First-principles data

Within G₀W₀@r²SCAN, cesium antimony bromide in P-3m1 (on the r2SCAN+rVV10 structure) is found to have a theoretical minimum direct band gap of 3.20 eV. In experiments on it, the optical gap is 2.66 eV (powder, exciton absorption peak).

chalcopyrite cadmium germanium arsenide (on the r2SCAN+rVV10 structure) was studied in QSGW with the vertex, where its theoretical minimum direct band gap equals 0.58 eV. Experimentally, it has a band gap of 0.53 eV (0 K).

Within r²SCAN+D3, zinc-blende beryllium selenide is found to have a theoretical minimum direct band gap of 5.17 eV. In the lab, BeSe (F-43m) shows a smallest direct gap of 5.5 eV (zincblende, direct gap at zone centre).

Within revPBE+D3, silver orthoperiodate in R-3c is found to have a theoretical minimum direct band gap of 0.14 eV. As measured, it has a band gap of 1.4 eV (optical).

antifluorite magnesium plumbide was studied in PBE0, where its theoretical minimum direct band gap equals 1.16 eV.

Within BEEF-vdW, monoclinic TlGaSe2 in C2/c is found to have a theoretical minimum direct band gap of 1.45 eV.

Within G₀W₀@HSE06, corundum-type Mg4Ta2O9 in P-3c1 (on the r2SCAN structure) is found to have a theoretical minimum direct band gap of 7.31 eV.

Within HSE06 hybrid DFT, Ag2PdO2 in Immm (on the r2SCAN structure) is found to have a theoretical minimum direct band gap of 2.24 eV.

Within PBE0, natrotantite (Na2Ta4O11) is found to have a theoretical minimum direct band gap of 5.96 eV. Experimentally, it has a smallest direct gap of 4.5 eV (powder, UV-vis diffuse reflectance).

downeyite (selenium(IV) oxide) was studied in r²SCAN0, where its theoretical minimum direct band gap equals 6.67 eV.

Within optB86b-vdW, lithium hydroxide in P4/nmm is found to have a theoretical minimum direct band gap of 4.21 eV.

thio-LISICON Li4GeS4 (on the r2SCAN structure) was studied in CAM-B3LYP, where its theoretical minimum direct band gap equals 6.50 eV. Measurements on it find a band gap of 4.13 eV (orthorhombic).

Within PBE0, BaSn2S5 in Pccn (on the r2SCAN+rVV10 structure) is found to have a theoretical minimum direct band gap of 3.24 eV.

spinel zinc cobaltite was studied in PBE+U, where its theoretical minimum direct band gap equals 2.19 eV. When ZnCo2O4 (Fd-3m) is measured, the band gap is 1.3 eV (film, x-ray photoemission and absorption with optical spectroscopy).

LuCd4O(BO3)3 in Cm (on the r2SCAN structure) was studied in r²SCANh, where its theoretical minimum direct band gap equals 3.63 eV.

silver indium telluride in I-42d (on the r2SCAN+rVV10 structure) was studied in HSE06 with spin-orbit coupling, where its theoretical minimum direct band gap equals 0.75 eV. Experimentally, it has a smallest direct gap of 1.12 eV (300 K, absorption).

Within DD-RSH-CAM with spin-orbit coupling, double perovskite Ba2MgWO6 in Fm-3m (on the r2SCAN structure) is found to have a theoretical minimum direct band gap of 5.57 eV.

InI in Cmcm (on the r2SCAN+rVV10 structure) was studied in r²SCANh, where its theoretical minimum direct band gap equals 1.82 eV.

scheelite-type barium tungstate (on the r2SCAN structure) was studied in r²SCAN0, where its theoretical minimum direct band gap equals 7.47 eV.

trirutile nickel tantalate (on the r2SCAN+U structure) was studied in r²SCANh, where its theoretical minimum direct band gap equals 4.21 eV.

Bi3O4Cl in C2/c was studied in HSE06 hybrid DFT, where its theoretical minimum direct band gap equals 3.72 eV.

Within r²SCAN0, AsSeI in P21/c is found to have a theoretical minimum direct band gap of 3.40 eV.

gahnite (zinc aluminate) (on the r2SCAN structure) was studied in PBEsol-1/2, where its theoretical minimum direct band gap equals 6.54 eV.

Within r²SCAN+D3, lanthanum hafnium oxide pyrochlore is found to have a theoretical minimum direct band gap of 4.86 eV.

Within revPBE, RbBiGeS4 in P21/c is found to have a theoretical minimum direct band gap of 2.37 eV.

bismuth oxyselenide in I4/mmm (on the r2SCAN structure) was studied in HISS, where its theoretical minimum direct band gap equals 2.50 eV.

magnesium aluminum oxide spinel in Fd-3m was studied in HSEsol, where its theoretical minimum direct band gap equals 7.27 eV.

Within GGA-PBE, Si-wadeite (potassium tetrasilicate) is found to have a theoretical minimum direct band gap of 4.96 eV.

Within HSE06 with spin-orbit coupling, bismuth tantalate in Pnna (on the r2SCAN structure) is found to have a theoretical minimum direct band gap of 4.19 eV. Measurements on BiTaO4 (P-1) find a band gap of 3.06 eV (powder, UV-vis diffuse reflectance).

potassium triborate in P21/c was studied in GGA-PBEsol, where its theoretical minimum direct band gap equals 5.28 eV.

Within G₀W₀@r²SCAN, plus r²SCAN's shift by spin-orbit coupling, Y3Sc2Al3O12 in Ia-3d (on the r2SCAN structure) is found to have a theoretical minimum direct band gap of 7.04 eV. Experiment gives it a band gap of 6.0 eV (garnet, 298 K).

Within r²SCAN0, NaNO2 in Imm2 is found to have a theoretical minimum direct band gap of 5.74 eV. In experiments on it, the optical gap is 3.14 eV (single crystal, 298 K, approximate, optical absorption edge).